C2H5AgN2O5 (P21/c): theory against experiment

Volume: calculated: r2SCAN+rVV10 9.05 Å³/atom | expt.: 9.66 Å³/atom (293 K, diffraction)